Calculated properties

* BaCrLa<sub>2</sub>O<sub>5</sub> [Immm, No. 71]: r2SCAN+U La quadrupolar coupling constant C<sub>Q</sub> (absolute value) 45.2 MHz, highest NQR transition frequency for La 8.95 MHz, V<sub>zz</sub>(Cr) 1.88 ×10²¹ V/m², quadrupole asymmetry parameter for chromium 0.65, Cr quadrupolar coupling constant C<sub>Q</sub> (absolute value) 6.83 MHz, highest NQR transition frequency for Cr 3.65 MHz
* Y₂MnIr₃ [P6₃/mmc, hexagonal]: r²SCAN theoretical energy gap including spin-orbit interaction 0.00 eV
* NiPt<sub>3</sub> [Imm2, No. 44]: r²SCAN G 72.5 GPa, elastic modulus (E) 197 GPa, transverse contraction ratio 0.36, density ρ 18.4 g cm⁻³, bulk modulus under hydrostatic loading 236 GPa, elastic anisotropy index Aᵁ 1.5
* C<sub>10</sub>H<sub>20</sub>MgO<sub>12</sub> [P-1, No. 2]: r2SCAN+rVV10 volume per atom 8.3 Å3/atom [observed: volume 8.84 Å³/atom (296 K, diffraction)]